First-principles data

Task: estimate the r2SCAN result for ZnAuCuPd [#216].
Answer: calculated band gap E_g 0.0 eV

Task: estimate the HSE06 result for LiTaO3 [Cmcm].
Answer: calculated band gap E_g 4.2 eV
Measurements on LiTaO3 (R3c) find a band gap of 4.7 eV.

Task: estimate the HSE06 result for Ni2GeSe3 [#164].
Answer: calculated band gap E_g 0.0 eV

Q: What does HSE06 give for NiK4F6 [#167]?
A: The calculated band gap E_g is 6.5 eV.

Q: What does HSE06 give for KTlPbS2 [C2/m]?
A: The calculated band gap E_g is 1.6 eV.

Q: What does HSE06 give for strontium ferrate(IV) [#12]?
A: The calculated band gap E_g is 3.8 eV.
Experimentally, SrFeO3 (Pm-3m) has a band gap of 0.0 eV (film, ellipsometry).

Task: estimate the HSE06 result for Na3HPo [Pm-3m].
Answer: calculated band gap E_g 2.7 eV

Q: What does r2SCAN give for MnWNbTa [#216]?
A: The calculated band gap E_g is 0.0 eV.

Task: estimate the HSE06 result for Pd3Na4KF12 [#204].
Answer: calculated band gap E_g 0.0 eV

Q: What does HSE06 give for BiBaO2F [#11]?
A: The calculated band gap E_g is 3.9 eV.

Task: estimate the GW (G₀W₀@r2SCAN) result for Zr3Ca2O8 [#12].
Answer: calculated band gap E_g 6.2 eV

Q: What does HSE06 give for PtAgAu [P3m1]?
A: The calculated band gap E_g is 0.0 eV.